Calculated properties

formula  space group  theory  volume per atom [Å3/atom]  lab value
RbKBaSr5  Amm2  DFT-PBEsol  58.0  -
Ti7C2N5  C2/m  DFT-PBEsol  9.5  -
RhBaSrO₄  I4mm, #107  SevenNet-0 (machine-learned potential)  15.1  -
diamond (C)  -  DFT-PBE  5.7  volume = 5.67 Å³/atom (313 K, diffraction)
Mg2PCl  P3m1  DFT-PBE  22.0  -
GaInTi₆  P6̄m2, #187  PET-MAD-S 1.6 (machine-learned potential)  17.2  -
KI  Fm3̄m, #225  DFT-r2SCAN  44.2  volume = 43.78 Å³/atom (diffraction)
α-cristobalite SiO₂  P4₃2₁2, #96  PET-OMAD-S (machine-learned potential)  14.8  volume = 14.27 Å³/atom (diffraction)
Zn4S3O  P-43m  BLYP  19.1  -
ZrB₁₂  Fm3̄m, #225  DFT (LDA)  7.5  volume = 7.81 Å³/atom (140 K, diffraction)
w-BN  P6₃mc, #186  PET-OMat-S (machine-learned potential)  6.0  BN (F-43m): volume = 5.91 Å³/atom (diffraction)
Sn₂Au₂CuMn₃  Amm2, #38  MACE-MPA-0 (machine-learned potential)  16.9  -